Computed values

Pb2CdO2Cl2 [C2/m, no. 12]; r2SCAN+rVV10; volume per atom 21.4 A^3/atom
MnZr27Te26 [P-6m2, no. 187]; r2SCAN; K0 98 GPa
Y2BiO2 [I4/mmm, no. 139]; r2SCAN+rVV10; density 6.98 g/cc; E_compound − E_competing phases -71 meV/atom; atomisation energy per atom 6.38 eV/atom; total density of states (TDOS) at EF 0.12 per eV per atom
Sb2Se2S [R-3m, no. 166], Zn(Sb); the study of a defect (r2SCAN+rVV10, against HSE06's band edges); energy of formation of the defect with the Fermi energy at the gap centre, in the growth limit that favours it 0.29 eV
ZnAlAsSe [R3m, no. 160], temperature: 300, carriers: electrons, doping: 19; r2SCAN's bands with HSE06's correction to the gap (with spin-orbit coupling); calculated band gap including spin-orbit coupling 2.27 eV
Hf2TiN3 [I4/mmm], interstitial P; r2SCAN; binding energy of a single interstitial P atom -5.22 eV; volume change on inserting one P atom 19.3 Å3; difference in total cell magnetic moment (with minus without one interstitial P atom) 0.00 μ_B
Sr16TiSn15O48 [I4/m, no. 87]; HSE06; net magnetization 0.00 Bohr magnetons per atom
La3IrCd3 [R-3, no. 148], (10-10) surface plane; r2SCAN; work function 2.90 eV
Ti5Re4Zn [R-3m, no. 166]; r2SCAN; formation energy from the elements -0.41 eV/atom
Ba2GeSb4S10 [P4_2/mbc, no. 135]; r2SCAN+rVV10; density 4.36 g/cc; E_compound − E_competing phases -5 meV/atom; atomisation energy per atom 3.88 eV/atom; vs experiment: Ba2GeSb4S10 (tetragonal): density = 4.395 g/cm³ (calculated from X-ray cell)
SrGaP [Pnma, no. 62], (101) surface plane; r2SCAN; work function 2.58 eV
FeNi12Sn3 [P4/mmm, no. 123]; r2SCAN; density 9.54 g/cc; E_compound − E_competing phases 17 meV/atom; atomisation energy per atom 4.51 eV/atom; total density of states (TDOS) at EF 0.45 per eV per atom
Y2MgGe2 [P4/mbm, no. 127], (100) surface plane; PBEsol; work function 3.86 eV
CaRuSi [P4/nmm, no. 129]; r2SCAN; modulus of rigidity (G) 48 GPa; Young's modulus of elasticity 118 GPa
La2Zn2O5 [Pnma, no. 62]; HSE06; calculated band gap Eg 3.54 eV
BaAl4O7 [Pnma, no. 62]; an optimally tuned hybrid (PBE-based); SR exact-exchange weight from optimal tuning 36.3 %; spread of the Wannier function used for tuning 1.07 Å²
Ca2Ni6As5 [I4/mmm]; r2SCAN; formation energy from the elements -0.60 eV/atom
YNbO4 [P2/c, no. 13]; HSE06; net magnetization 0.00 Bohr magnetons per atom
luzonite Ga0.75Al0.25As; DD-r2SCANH with spin-orbit coupling; difference between the lowest direct and fundamental band gaps (E_dir − Eg) in DD-r2SCANH 0.00 eV
YAlGe [Cmcm], (110) surface; r2SCAN; surface energy per unit area 1.21 J m⁻²
ordered Mg0.25Cd0.75O [P-43m, no. 215]; HSE06 (remark: or more); smallest HSE06-calculated vertical energy difference between the electron band and the next band near the CB edge 3 eV
D023 HfAl3 [I4/mmm]; PBEsol; modulus of rigidity (G) 87 GPa; Young's modulus of elasticity 206 GPa
Ni6InSi [P4/mmm, no. 123], (112) surface plane, spin-paired calculation; LDA; surface energy per unit area 2.00 J m⁻²
Fe5Ga2Al [I4/mmm], (100) surface; RPBE; Ead of O using RPBE -0.422 eV
Ti5Si3 [P63/mcm]; r2SCAN; modulus of rigidity (G) 103 GPa; Young's modulus of elasticity 250 GPa; vs experiment: shear modulus = 96 GPa (single crystal, Hill average of elastic constants measured by resonance), Young's modulus = 234 GPa (single crystal, Hill average of elastic constants measured by resonance)
MgNiIr [Imma, no. 74]; r2SCAN; modulus of rigidity (G) 77 GPa; Young's modulus of elasticity 202 GPa
Heusler Rh2CuSn; r2SCAN+rVV10; density 11.16 g/cc; E_compound − E_competing phases -87 meV/atom; atomisation energy per atom 5.16 eV/atom; total density of states (TDOS) at EF 0.39 per eV per atom
SmBiS3 [Pnma, no. 62]; the study of doping limits (r2SCAN+rVV10, against HSE06's band edges); n-type Fermi-level pinning position below the conduction band edge 0.42 eV; p-type Fermi-level pinning energy above the valence-band maximum 0.28 eV; larger of the n-type and p-type doping limits 0.42 eV
Zn2GeSe4 [I-42m, no. 121], (102) surface plane; r2SCAN+rVV10; surface energy per unit area 0.59 J m⁻²
RbSb2Se4 [P-1, no. 2]; HSE06; calculated band gap Eg 1.60 eV
KSrBiWO6 [P4_2/nnm, no. 134]; r2SCAN; volume per atom 14.7 A^3/atom
ScAsTe4 [Cmc2_1, no. 36], spin-paired calculation; rev-vdW-DF2; density 5.98 g/cc; total density of states (TDOS) at EF 0.053 per eV per atom